[PBE0] 7M weberite Ca₂Ta₂O₇: V/N = 12.9 A^3/atom; vs measured: Ca2Ta2O7 (Fd-3m): volume 12.67 Å³/atom (diffraction)